Calculated properties

DFT (PBEsol) gives B2 TiRh (#221) a V/N of 14.5 Å³ per atom. As measured, TiRh (P4/mmm) has a volume of 14.60 Å³/atom (diffraction). DFT (r2SCAN) gives Ca2PF (#59) ((001) in-plane biaxial strain of +1%) a V/N of 21.4 Å³ per atom. DFT-LDA gives Ca3InO (Pm-3m) (at 2 GPa) a V/N of 20.9 Å³ per atom. r2SCAN+D3(BJ) gives zinc-blende beryllium sulfide ((111) in-plane biaxial strain of -1%) a V/N of 14.1 Å³ per atom. r2SCAN+SOC predicts that platinum nickel silicide (PtNiSi) (#156) (+1.2% uniaxial deformation along [1-100]) has a V/N of 13.5 Å³ per atom. DFT (PBEsol) gives the Ta-W-Ru compound Ta3W2Ru (#123) a V/N of 16.2 Å³ per atom. rVV10 predicts that ScBrI2 (#12) has a V/N of 35.1 Å³ per atom. DFT (r2SCAN) predicts that strontium nitride fluoride (#166) has a V/N of 18.9 Å³ per atom. DFT-LDA predicts that Sc2AsTe (#194) ((0001) in-plane biaxial strain of -2%) has a V/N of 21.0 Å³ per atom. hybrid DFT (HSE06) predicts that Si4C3Ge (I-42m) (+1% uniaxial strain along [110]) has a V/N of 12.5 Å³ per atom. hybrid DFT (HSE06) gives the Ca-Au-Ga compound CaAu2Ga3 (#191) a V/N of 19.3 Å³ per atom. hybrid DFT (HSE06) predicts that cesium potassium rubidium selenide (Cs2KRbSe2) (#115) has a V/N of 46.1 Å³ per atom. PET-MAD-S 1.6+D3(BJ) (machine-learned potential) predicts that ZrSnSSe3 (#156) has a V/N of 25.2 Å³ per atom. hybrid DFT (HSE06) gives palladium platinum silver sulfide (Pd3PtAg2S6) (#164) a V/N of 18.9 Å³ per atom. hybrid DFT (HSE06) predicts that the Y-In compound Y2In (#194) has a V/N of 28.6 Å³ per atom. Experimentally, it has a volume of 28.26 Å³/atom (diffraction). r2SCAN+SOC gives In2Al2N3Sb (Pm) (+3% biaxial strain in the (100) plane) a V/N of 17.3 Å³ per atom. hybrid DFT (HSE06) gives silver indium oxide (Ag2InO4) (#88) a V/N of 12.0 Å³ per atom. vdW-DF predicts that magnesium cadmium tin selenide (MgCd2Sn2Se5) (#160) has a V/N of 26.5 Å³ per atom. DFT (r2SCAN) gives A15 V3Pt (Pm-3n) (-1.5% uniaxial strain along [110]) a V/N of 13.6 Å³ per atom. In experiments on unstrained V3Pt (Pm-3n), the volume is 13.89 Å³/atom (diffraction). SCAN+rVV10 gives 3C-germanium carbide a V/N of 11.9 Å³ per atom. PET-OMAD-S (machine-learned potential) predicts that magnesium cyanamide (#194) has a V/N of 10.8 Å³ per atom. GFN1-xTB (tight binding) gives Mo3WSSe7 (Pm) (remark: doubtful: it relaxed to a cell whose proportions differ from the given one's by over 8%) a V/N of 19.4 Å³ per atom. DFT-LDA gives indium thallium aluminum antimonide (InTlAl3Sb5) (#44) a V/N of 30.7 Å³ per atom. DFT (r2SCAN) gives zirconium titanium ruthenium nitride (ZrTiRuN3) (#149) a V/N of 10.5 Å³ per atom.